First-principles data

| compound | space group | case | theory | remark | calculated band gap [eV] | experimental value |
|---|---|---|---|---|---|---|
| potassium red bronze (KMo3O9) | - | based on the r²SCAN + U crystal structure | GLLB-SC | - | 1.04 | - |
| B1 barium sulfide | - | cell and ions relaxed in r2SCAN+rVV10 | r2SCANh | - | 3.13 | band gap = 4.0 eV |
| cubic Bi12GeO20 | I23 | - | DFT-HSE06 | - | 3.72 | band gap = 3.25 eV (optical) |
| Magnéli phase O9V5 | P-1 | based on the r²SCAN + U crystal structure | mBJ | - | 0.36 | band gap = 0.2 eV |
| tetragonal LiGdF4 (lithium gadolinium fluoride) | I41/a | - | r2SCANh | - | 8.98 | - |
| triclinic NbI5 (niobium pentaiodide) | P-1 | cell and ions relaxed in r2SCAN+rVV10 | PBEsol+DMFT at 600 K, paramagnetic | - | 0.80 | NbI5 (phase not stated): band gap = 1.0 eV |
| perovskite calcium stannate | - | - | HSE06, corrected for spin-orbit coupling | - | 4.23 | band gap = 4.4 eV (orthorhombic perovskite) |
| triclinic In2O16Rb2Te6 | P-1 | r2SCAN-optimized structure | G₀W₀@r2SCAN, plus r2SCAN's shift by spin-orbit coupling | - | 5.13 | - |
| cubic GdAs (gadolinium arsenide) | Fm-3m | - | optB88-vdW | - | 0.00 | - |
| Cs2AgF4 | Cmce | on the r2SCAN structure | TASK | - | 0.67 | Cs2AgF4 (phase not stated): optical gap = 2.2 eV (charge-transfer absorption, optical absorption) |
| α-SnSe | Pnma | on the r2SCAN+rVV10 structure | r2SCANh | - | 1.25 | band gap = 0.92 eV (single crystal, grown by chemical vapour transport) |
| MgS | F-43m | - | HSEsol | - | 4.45 | - |
| Ag3CuS2 | I41/amd | on the r2SCAN structure | DFT-HSE06 | - | 1.03 | band gap = 1.05 eV (tetragonal, 298 K, direct, approximate value) |
| tetragonal PbTe3Tl4 | I4/mcm | - | HSE06, corrected for spin-orbit coupling | - | 0.08 | band gap = 0.19 eV (tetragonal, single crystal, ellipsometry / UV-vis diffuse reflectance) |
| rock-salt chromium nitride | - | - | r2SCAN-L | - | 0.08 | - |
| monoclinic CuHgO6Se2 | P21/c | - | r2SCANh | - | 3.19 | - |
| monoclinic B6Ba2H4O13 | P21 | - | DFT-HSE06 | - | 7.14 | - |
| RbPb2Br5 | I4/mcm | on the r2SCAN+rVV10 structure | QSGW with the vertex | - | 5.36 | optical gap = 3.47 eV (polarized optical absorption edge) |
| orthorhombic Ba2GdInSe5 | Cmc21 | cell and ions relaxed in r2SCAN+rVV10 | r2SCAN+U, with Gd³⁺ and U = 5 eV | - | 1.52 | band gap = 2.24 eV (diffuse reflectance) |
| monoclinic LiN3 (lithium azide) | C2/m | - | optB86b-vdW | - | 3.66 | - |
| alpha-germanium monosulfide | - | cell and ions relaxed in r2SCAN+rVV10 | G₀W₀@r2SCAN, plus r2SCAN's shift by spin-orbit coupling | - | 1.83 | band gap = 1.77 eV (298 K) |
| CsSmGeSe4 | P212121 | on the r2SCAN+rVV10 structure | LAK | 4f levels left out | 2.30 | band gap = 2.2 eV (orthorhombic) |
| CdSiP2 | I-42d | - | HSEsol | - | 1.90 | band gap = 2.2 eV |
| monoclinic KLuW2O8 (potassium lutetium tungstate) | C2/c | - | optB88-vdW | - | 3.46 | - |